First-principles data

[MS0] SrFe2Se6 (space group P-31m), at 1 GPa: total magnetic moment per atom = 0.42 Bohr magnetons per atom
[HSE06] calcium ferrite-type CaAl2O4 (space group Pnma), pressure: 12 GPa: electron band mass = 0.78 m_0
[HISS] Pt6Ag2Zn (space group Fmmm), +2.4% biaxial strain in the (001) plane: mean density of states in a window of roughly ±0.2 eV centred on E_F = 0.470 states/eV per atom, strain-induced change in total energy = 13.54 meV atom⁻¹, mean in-plane stress σ_∥ (positive = tensile) = 5.477 GPa
[PET-OMat-S+D3(BJ) (machine-learned potential)] beta-MoSi2 (space group P6222), +1.6% biaxial strain in the (10-10) plane: atomic volume = 13.4 Å³ per atom [experiment: unstrained MoSi2 (I4/mmm): volume = 13.42 Å³/atom (diffraction)]
[PBEsol+DMFT] W5V3 (space group Cmmm): maximum dynamically screened moment of a d shell in the paramagnetic state = 0.076 μB, maximum instantaneous local moment of a d shell = 1.781 μB, mass enhancement m*/m = 1.090
[MACE-MPA-0 (machine-learned potential)] Fe3Ni (space group Cmmm): ΔH_f = 0.00 eV per atom
[rev-vdW-DF2] RhSeSO8 (space group Cm), pressure: 4 GPa: total magnetic moment per atom = 0.09 Bohr magnetons per atom
[MS0] Sc5MnPd4 (space group P4/mmm), AFM stacking of FM (100) layers: mean density of states in a window of roughly ±0.4 eV centred on E_F = 0.751 states/eV per atom
[HSE06+D3(BJ)] C18H8N4O2 (space group C2/m), pressure: 2 GPa (remark: doubtful): orientationally averaged effective hole mass (harmonic average) = 1.681 m_0
[PBEsol] Pb3ZnSSe3 (space group Cm): ΔH_f = -0.49 eV per atom
[HSE06] Au2HgSiSSe3 (space group Cm): energy at which optical absorption first reaches 10 per micrometre = 2.830 eV, reflectance R at λ = 589 nm = 23.99 %, refractive index at a wavelength of 589 nm = 2.918, extinction coefficient at 589 nm = 0.078, refractive index at a wavelength of 193 nm = 1.994, extinction coefficient at 193 nm = 1.636
[PBEsol] LiYbAu2P2 (space group P-3m1): atomic volume = 17.3 Å³ per atom
[r2SCAN] Sc2In2GaN5 (space group R-3m): atomic volume = 11.5 Å³ per atom
[MACE-MPA-0 (machine-learned potential)] V3Ta5 (space group P4/mmm): atomic volume = 16.3 Å³ per atom
[mBJ] CaPbTi2O6 (space group Amm2) (remark: doubtful): orientationally averaged effective hole mass (harmonic average) = 1.108 m_0
[PET-OMat-S (machine-learned potential)] K2MnGeF6 (space group R-3), +1% biaxial strain in the (0001) plane: strain-induced change in total energy = 0.919 meV atom⁻¹, mean in-plane stress σ_∥ (positive = tensile) = 0.901 GPa
[r2SCAN] ordered NiGe0.5Si0.5 (space group P4/nmm): ΔH_f = -0.28 eV per atom
[WC] cubic TiS2, uniaxially strained by -2.4% along [001], zero transverse strain: calculated E_gap = 0.00 eV [experiment: TiS2 (P-3m1): band gap = 0.3 eV (give or take 0.1, an indirect gap, at an unstated temperature, by angle-resolved photoemission, on a nearly stoichiometric sample)]
[LDA] SnPb2STe2 (space group P-3m1): electron band mass = 0.12 m_0
[PBEsol] Sr4AuZn3 (space group Pmm2), -3% biaxial strain in the (001) plane (remark: doubtful): strain-induced change in total energy = 6.684 meV atom⁻¹
[HSE06] Nb2MnTe4 (space group C2/m), up-up-down spin configuration: maximum spin magnetic moment on a single atom = 4.261 μB, E − E(FM start) = -3.177 meV per Mn atom
[HSEsol] Mn2SbN (space group P-6m2) (remark: not the ground state): total magnetic moment per atom = 2.32 Bohr magnetons per atom
[rVV10] C7H8S (space group P21), under biaxial strain of +3.6% in the (010) plane, other dimensions fixed: calculated E_gap = 3.48 eV
[CHGNet 0.3.0+D3(BJ) (machine-learned potential)] C22H18O2 (space group P-1), pressure: 1 GPa (remark: doubtful: it relaxed to a cell whose proportions differ from the given one's by over 8%): lowest Γ-point phonon frequency excluding acoustic modes (imaginary reported as negative) = 33.57 cm⁻¹